hexagonal diamond Sn (P63/mmc) / GFN1-xTB (tight binding) / bulk modulus 58 GPa; vs experiment: Sn (I41/amd): bulk modulus 54.2 GPa
ordered ZrGe0.5Si0.5O4 (I-4) / SevenNet-l3i5+D3(BJ) (machine-learned potential) / volume 10 Å³/atom
Sn2Si6C7Ge (P3m1), +0.8% biaxial strain in the (0001) plane / r²SCAN+rVV10 / calculated band gap 0.0 eV
MnMg3O4 (Pm-3m), under biaxial strain of +1% in the (001) plane / DFT-PBEsol / density 4.065 g/cm³ / mean distance to the nearest neighbour 2.114 Å / shortest distance from Mg to its first shell of neighbours 2.114 Å / longest distance from Mg to its first shell of neighbours 2.152 Å / strain normal to the (001) plane -0.790 %
PdCo3Fe4 (Im-3m), fixed Fe4Co3Ni cell / DFT (LDA) / calculated band gap 0.0 eV
NiMgNaF6 (P-31c) / PBE+U / lattice constant a 5.243 Å / lattice constant c 8.838 Å
HgCd2F6 (P-3m1), biaxially strained by +3% in the (0001) plane, cell otherwise fixed / DFT-PBEsol / hole mass (harmonic mean over directions) 7.137 m_e / energy relative to the unstrained cell 13.88 meV/atom / mean in-plane stress, positive in tension 5.607 GPa
defect chalcopyrite mercury indium selenide / DFT-PBE / volume 30 Å³/atom; vs experiment: volume 28.00 Å³/atom (diffraction)
Co4Ir (I4/mmm) / MACE-MPA-0 (machine-learned potential) / lowest optical phonon at the zone centre (negative if imaginary) 99.79 cm⁻¹
WSSe, freestanding sheet, +1% in-plane biaxial strain / GFN1-xTB (tight binding) (remark: doubtful) / hole mass (harmonic mean over directions) 1.239 m_e
RbC8 (P6/mmm) / PET-OMat-S (machine-learned potential) / volume 14 Å³/atom
MnPS3 (manganese phosphorus trisulfide) (C2/m) / rev-vdW-DF2 / calculated smallest direct gap 1.050 eV; vs experiment: optical gap 3.0 eV (monoclinic)